First-principles data

We ran LDA on TaTiPt₂ (P4/mmm) (on the lattice of TaTiRu2) and found that its density of electronic states g(E) within roughly 0.2 eV on either side of the Fermi level is 1.268 states/eV per atom and its average band velocity magnitude at E_F is 4.325 10⁵ m/s.

When OF₂ (oxygen difluoride) (Pnma) (at 2 GPa) is calculated with HSE06+D3(BJ), the calculated direct gap E_g,dir is 5.261 eV.

We ran MS0 on MgLaCu₂Sb₂ (P-3m1) and found that its V/N is 21.0 Å3/atom.

When CdNiO₂ (Pmmm) (on the lattice of MgNiO2) is calculated with HSE06, the max. atomic spin moment m_s is 1.687 Bohr magnetons.

When Hg3Cd5S7Se (P3m1) (on the lattice of Hg3Zn5S7Se) is calculated with GLLB-SC, the electron effective mass m* is 0.12 m0.

When SrLaZn₂Si₂ (Pmma) is calculated with r2SCAN, the density of electronic states g(E) within roughly 0.4 eV on either side of the Fermi level is 0.464 states/eV per atom and the energy difference ΔE with respect to the P-3m1 ordered configuration is 23.06 meV atom⁻¹.

When HfTa₅Si₄ (P4/m) is calculated with HSE06 (remark: doubtful: it includes the strain energy of another functional's geometry), the formation energy is -0.70 eV/atom.

When MgFePd₆ (P4/mmm) (+1% biaxial strain in the (001) plane) is calculated with r2SCAN, the net magnetization is 0.58 μB per atom.

When In₂BAs₃ (I4/mmm) is calculated with PBEsol (remark: doubtful), the density of electronic states g(E) within roughly 0.2 eV on either side of the Fermi level is 0.489 states/eV per atom.

We ran v2-sregTM on Ni5Ag3In4 (P3m1) and found that its density of electronic states g(E) within roughly 0.4 eV on either side of the Fermi level is 0.608 states/eV per atom.

We ran WC on PdGe2 (Cmce) and found that its density of electronic states g(E) within roughly 0.4 eV on either side of the Fermi level is 0.349 states/eV per atom.

We ran HSE12s on Ti₂PtNiSi₂ (R3m) and found that its calculated band gap is 1.08 eV.

When BaMgAgGa₂ (F222) is calculated with PET-OMat-S (machine-learned potential), the K_0 is 40 GPa.

When K₃NaNb₄O₁₂ (Im-3m) (-3.6% biaxial strain in the (111) plane) is calculated with M11, the calculated direct gap E_g,dir is 8.338 eV.

When TiCo3 (R-3m) is calculated with EAM (force field), the V/N is 12.6 Å3/atom. As measured, TiCo3 (Pm-3m) has a volume of 11.80 Å³/atom (diffraction).

When RbInS₂ (R-3m) is calculated with WC, the Voigt–Reuss–Hill shear modulus is 24.30 GPa, the VRH-averaged elastic modulus E is 62.19 GPa, the stiffness matrix element C11 is 79.39 GPa, the stiffness matrix element C12 is 34.36 GPa and the stiffness matrix element C13 is 27.95 GPa.

When SrCu₂Ga₂ (P4/nmm) is calculated with AM05+U+SOC, the density of electronic states g(E) within roughly 0.2 eV on either side of the Fermi level is 0.485 states/eV per atom.

We ran r2SCAN on Y₁₂InSn₃ (P4/mmm) and found that its crystal density is 5.628 g/cc, its average nearest-neighbour interatomic distance is 3.415 angstrom, its lattice constant a is 4.844 angstrom, its cell length c is 19.34 angstrom and its mean distance d_avg of the 12 nearest atoms from the In site is 3.435 angstrom.

When IrCo₂Ni₈ (C2/m) (-2% uniaxial strain along [010]) is calculated with PET-OMat-S (machine-learned potential), the E_strained − E_unstrained is 2.098 meV atom⁻¹ and the uniaxial normal stress (compression negative) is -2.916 GPa.

We ran PBEsol+DMFT on Ta₄CrFe₃ (I4/mmm) (I4/mmm order with 50% unlike pairs) and found that its largest local d moment surviving at long times in the paramagnet is 0.791 Bohr magnetons, its largest instantaneous d-shell magnetic moment is 1.824 Bohr magnetons and its ratio of the quasiparticle effective mass to the band mass is 1.839.

We ran vdW-DF3-opt2 on BaScSnF (P4/nmm) and found that its lowest q = 0 optical phonon frequency ν_opt (minus sign if imaginary) is 57.51 cm^-1.

When SnZr₃Se₆Te₂ (P3m1) (at 4.5 GPa) is calculated with r2SCAN+rVV10, the lattice constant a is 3.768 angstrom, the cell length c is 24.02 angstrom, the crystal density is 6.306 g/cc, the average nearest-neighbour interatomic distance is 2.706 angstrom and the mean distance d_avg of the 6 nearest atoms from the Sn site is 2.775 angstrom.

When PbZn₂SnS₄ (Pmmm) is calculated with optPBE-vdW, the formation energy is -0.49 eV/atom.

We ran r2SCAN-L on SrMgSn₂Se₄ (Cmmm) and found that its V/N is 26.4 Å3/atom.